DFT results

formula  space group  system  method  result  experiment
CsCdSb  P6₃/mmc, hexagonal  -  r2SCAN+rVV10 with independent particles and r2SCAN+rVV10's gap  electronic permittivity by independent particles 11.53; spread of the onset of absorption between polarisations 1.37 eV  -
Hg₆Sb₂OF₁₂  P1, triclinic  -  r2SCAN with independent particles and HSE06's gap  electronic permittivity by independent particles 3.49; Abbe number 14.5; spread of the onset of absorption between polarisations 0.28 eV; limiting solar efficiency of a film 500 nm thick 2.2 %; absorption coefficient at 589 nm 0.00 per μm  -
α-SnS  Pnma  -  r2SCAN with independent particles and vdW-DF3-opt2's gap  electronic permittivity by independent particles 15.04; spread of the onset of absorption between polarisations 0.29 eV  electronic permittivity 19 (single crystal, along b, 300 K, oscillator fit to polarised far-infrared reflectivity)
Hg₄SiS₆  Cc, monoclinic  -  r2SCAN+rVV10 with independent particles and HSE06's gap  electronic permittivity by independent particles 7.41; spread of the onset of absorption between polarisations 0.20 eV; limiting solar efficiency of a film 30 nm thick 9.2 %; absorption coefficient at 589 nm 6.96 per μm  -
Ag₂SrO₂  I4₁/amd, tetragonal  -  r2SCAN with independent particles and r2SCAN's gap  electronic permittivity by independent particles 5.73; spread of the onset of absorption between polarisations 0.47 eV  -
TaO(PO₄)  Pnma, orthorhombic  -  r2SCAN with independent particles and HSE06's gap  electronic permittivity by independent particles 3.20; Abbe number 29.2; spread of the onset of absorption between polarisations 0.60 eV; absorption coefficient at 589 nm 0.00 per μm  -
beta-SbO2  C2/c  -  r2SCAN with independent particles and HSE06's gap  electronic permittivity by independent particles 4.56; Abbe number 24.2; spread of the onset of absorption between polarisations 0.66 eV; absorption coefficient at 589 nm 0.00 per μm  -
SrHI  P4/nmm, tetragonal  gap: HSE06, wavelength: 532, thickness: 500  r2SCAN with independent particles and HSE06's gap  electronic permittivity by independent particles 3.85  -
BaSrSbO₄  P1, triclinic  -  r2SCAN+rVV10 with independent particles and HSE06's gap  electronic permittivity by independent particles 4.32; spread of the onset of absorption between polarisations 0.41 eV; limiting solar efficiency of a film 500 nm thick 2.8 %; absorption coefficient at 589 nm 0.00 per μm  -
Na₂Te₂  Pbam, orthorhombic  -  r2SCAN+rVV10 with independent particles and HSE06's gap  electronic permittivity by independent particles 10.50; spread of the onset of absorption between polarisations 0.16 eV; limiting solar efficiency of a film 30 nm thick 6.4 %; absorption coefficient at 589 nm 84.98 per μm  -
Sr₂H₂ICl  P4mm, tetragonal  gap: HSE06, wavelength: 1064, thickness: 500  r2SCAN with independent particles and HSE06's gap  electronic permittivity by independent particles 3.59  -
Be2TaN3  P-3m1  -  an independent-particle absorption spectrum (r2SCAN, shifted to HSE06's gap)  electronic permittivity by independent particles 7.53; spread of the onset of absorption between polarisations 0.04 eV; theoretical height of the onset of absorption above the band gap 0.91 eV  -